Within HSE06, CsCl-type MnRh (↑↑↓ spin order) is found to have a theoretical Eg of 0.0 eV.
Within PBEsol, YSc2In3N6 [Cm] (remark: doubtful) is found to have a hole conductivity effective mass (directional harmonic mean) of 0.625 mₑ.
Within SevenNet-l3i5 (machine-learned potential), SmIr3B [Pm-3m] is found to have an average volume per atom of 16 Å3/atom.
Within MS-B86bl, Ga3Al2N4P [R3m] (+1.2% uniaxial strain along [0001]) is found to have a DOS within ~0.2 eV of EF of 0.058 states/eV per atom.
Within SevenNet-l3i5 (machine-learned potential), AgSbTe2 [R-3m] is found to have a ΘD (elastic) of 174.2 K.
Within PET-OMAD-S (machine-learned potential), BeSiN2 [P3m1] is found to have an average volume per atom of 8 Å3/atom. As measured, BeSiN2 (Pna21) has a volume of 8.36 Å³/atom (diffraction).
ScNiGa [P-62m] ([1-100] axis strained by +3%, remaining dimensions unchanged) was studied in vdW-DF2 (remark: doubtful), where its DOS within ~0.2 eV of EF equals 0.773 states/eV per atom.
Within DSH, BeHg3S4 [P-43m] (pressure: 2 GPa) is found to have a theoretical Eg of 1.5 eV.
Within r²SCAN+rVV10, Ti3Ni4 [I4/mmm] is found to have an average volume per atom of 13 Å3/atom. In experiments on Ti3Ni4 (R-3), the volume is 13.03 Å³/atom (293 K, diffraction).
ordered Mg0.25Hg0.75S [C2/m] was studied in SG4, where its formation energy from the elements equals -0.3 eV/atom.
Within r2SCAN, a free-standing 2D crystal of Sb2S3 is found to have an E_vac − E_CBM of 4.1 eV.
Within HSE06, SrY2Se4 [P2/m] is found to have a theoretical Eg of 2.1 eV.
Co3CuAg4 [P4/mmm] was studied in PBEsol, where its mass per unit volume equals 10.13 g/cm^3, its average distance from each atom to its closest neighbor equals 2.664 Å, its lattice parameter a equals 2.664 Å, its length of lattice vector c equals 15.52 Å and its mean radius of the first coordination shell around the silver site equals 2.739 Å.
Within HISS, FeCo2Ir2ZnGa2 [P4mm] is found to have a DOS within ~0.2 eV of EF of 0.290 states/eV per atom, a spin polarization near EF of -40.74 % and a maximum atom-resolved spin moment of 3.452 μB.
Sr3NiO4 [Pm-3m] was studied in AM05+U (remark: not the ground state), where its total magnetic moment per atom equals 0.2 Bohr magnetons per atom.
Within HSE06, LaYO2Te [I4mm] (under biaxial strain of -1.6% in the (001) plane) is found to have a theoretical Eg of 2.3 eV.